With DFT (PBEsol), we obtain for tetragonal Sc₃In₂N₅ (space group I4/mmm) (-3% biaxial strain parallel to (001)) a strain normal to the (001) plane of 2.426 %.
Calculations on monoclinic Co₂Ni₃CuAl₆ (space group Cm) with DFT (PBE) yield a density of states within about 0.4 eV of the Fermi level of 0.515 states/eV per atom.
With SevenNet-l3i5 (machine-learned potential), we obtain for WMo2 (space group Fmmm) (+1.5% biaxial strain in the (001) plane) a lowest optical phonon at the zone centre (negative if imaginary) of 71.81 cm⁻¹.
Calculations on hexagonal TiSiC₂ (space group P6₃mc) with MACE-MPA-0 (machine-learned potential) yield a shear modulus (Hill average) of 56.73 GPa, a Young's modulus (Hill average) of 149.3 GPa, an elastic constant C11 of 293.3 GPa, an elastic constant C12 of 135.0 GPa, an elastic constant C13 of 114.1 GPa and an elastic constant C33 of 112.5 GPa.
With PET-OMat-S (machine-learned potential), we obtain for NbW3C2N2 (space group Pmm2) a volume of 11 Å³ per atom.
With DFT (PBE), we obtain for monoclinic MnFeNi₂ (space group C2/m) (uniaxially strained by +2% along [100], zero transverse strain) (remark: not the ground state) a density of states within about 0.2 eV of the Fermi level of 1.471 states/eV per atom, a mean Fermi velocity of 2.243 10⁵ m/s, a spin polarisation near the Fermi level of 1.37 %, a largest spin moment on one atom of 2.185 μB, an energy relative to the unstrained cell of 4.035 meV/atom and a uniaxial stress, positive in tension of 6.249 GPa.
Calculations on orthorhombic Sn₂ZrTiO₆ (space group Pmm2) with DFT (r2SCAN) yield a formation energy of -2.6 eV per atom.
Calculations on CoNi3Si8 (space group P4/mmm) with DFT (r2SCAN) yield a formation energy of -0.4 eV per atom.
With DFT (r2SCAN), we obtain for tetragonal Fe₄RhCo₃ (space group P4/mmm) (at p = 9 GPa) a net magnetic moment of 2.3 μB per atom.
Calculations on hexagonal InGaO₃ with HSE06+D3(BJ) yield a calculated band gap of 3.2 eV. Experiment gives InGaO3 (β-Ga2O3 type, C2/m) a band gap of 3.3 eV (approximate).
With DFT (PBEsol), we obtain for orthorhombic KAlTi₂O₆ (space group Amm2) a density of 2.684 g/cm³, a mean distance to the nearest neighbour of 1.859 Å, a lattice constant a of 6.849 Å, a lattice constant b of 5.476 Å, a lattice constant c of 8.505 Å and a mean distance from the Ti site to its 4 nearest neighbours of 1.838 Å.
Calculations on anti-Ruddlesden-Popper Ca₄Sb₂O (space group I4/mmm) (-0.8% biaxial strain parallel to (001)) with PBE+D3(BJ) yield a volume of 25 Å³ per atom. Measurements on unstrained Ca4Sb2O (I4/mmm) find a volume of 25.53 Å³/atom (diffraction).
Calculations on cubic LiIn (space group Pm3̄m) with PW91 (remark: without LO-TO splitting) yield a highest zone-center phonon frequency of 287 cm⁻¹.
With HSE06@PBE, we obtain for a two-dimensional crystal of indium(II) telluride a calculated smallest direct gap of 2.337 eV.
Calculations on trigonal Ru₂IrCo (space group P3m1) (+2% biaxial strain parallel to (0001)) with DFT (PBE) yield a density of states within about 0.4 eV of the Fermi level of 1.070 states/eV per atom, a spin polarisation near the Fermi level of -8.82 %, a largest spin moment on one atom of 1.804 μB, an energy relative to the unstrained cell of 18.77 meV/atom and a mean in-plane stress, positive in tension of 10.70 GPa.
Calculations on tetragonal SnPbGe₂ (space group P4̄m2) (uniaxial [001] strain of -3%) with DFT (LDA) (remark: doubtful: the k-mesh, or the interpolation on it, may be too coarse) yield a density of states at the Fermi level of 0.128 states/eV per atom.
Calculations on rhombohedral InGaS₂ (space group R3m) with vdW-DF-cx yield a bulk modulus of 32 GPa.
With MACE-MPA-0+D3(BJ) (machine-learned potential), we obtain for tetragonal Pb₂HfTiO₆ (space group P4/mmm) (remark: without LO-TO splitting) a highest zone-center phonon frequency of 739 cm⁻¹.
Calculations on rhombohedral B₁₃Si₂ (space group R3̄m) with PET-OMAD-S (machine-learned potential) yield a volume of 9 Å³ per atom.
Calculations on hexagonal Pd₂Ge (-1.5% biaxial strain parallel to (0001)) with PET-OMAD-S (machine-learned potential) yield an energy relative to the unstrained cell of 1.119 meV/atom and a mean in-plane stress, positive in tension of -0.897 GPa.
With PET-OMat-S (machine-learned potential), we obtain for α-trisilicon tetranitride (biaxially strained by +3% in the (112̄0) plane, cell otherwise fixed) an energy relative to the unstrained cell of 30.16 meV/atom and a mean in-plane stress, positive in tension of 14.35 GPa.
With PET-OMat-S (machine-learned potential), we obtain for orthorhombic HfSi₂O₆ (space group C222) (strained +1.8% in shear between [100] and [010]) an energy relative to the unstrained cell of 0.326 meV/atom and a shear stress of 0.365 GPa.
With DFT (PBE), we obtain for ScIn3O6 (space group R3) (+3% biaxial strain in the (0001) plane) a calculated smallest direct gap of 2.047 eV.
Calculations on rhombohedral CsNaCl₂ (space group R3̄m) with RPBE yield a hole mass (harmonic mean over directions) of 1.701 m_e.
With SevenNet-l3i5 (machine-learned potential), we obtain for monoclinic CoAu₂CuSn₄ (space group P2/m) (uniaxially strained by +1.5% along [001], zero transverse strain) an energy relative to the unstrained cell of 1.463 meV/atom and a uniaxial stress, positive in tension of 1.495 GPa.
With rigid-ion Morse (force field), we obtain for monoclinic GeSi₃O₈ (space group P2/m) (biaxially strained by +3% in the (001) plane, cell otherwise fixed) an energy relative to the unstrained cell of 33.70 meV/atom and a mean in-plane stress, positive in tension of 19.58 GPa.
With GFN1-xTB (tight binding), we obtain for ZrTi4N5 (space group R-3m) (-0.8% biaxial strain in the (0001) plane) an energy relative to the unstrained cell of 1.450 meV/atom and a mean in-plane stress, positive in tension of -3.873 GPa.
Calculations on rhombohedral Ce₂BaSnO₆ (space group R3) (constrained to the Ce₂SnPbO₆ lattice) with r2SCANh yield a calculated band gap of 2.4 eV.
With MACE-MPA-0 (machine-learned potential), we obtain for monoclinic AlGaAs₂ (space group Cm) a formation energy of -0.4 eV per atom.
Calculations on PtPdTe2S2 (space group Pm) (-0.8% biaxial strain in the (001) plane) with optB88-vdW yield a volume of 22 Å³ per atom.
Calculations on VGeSi (space group F222) (+2.4% biaxial strain in the (010) plane) with DFT (r2SCAN) yield a calculated band gap of 0.0 eV.
Calculations on orthorhombic MnFe₂Pd₃Ni₆ (space group Pmm2) with DFT (PBEsol) yield a longest distance from Mn to its first shell of neighbours of 2.604 Å.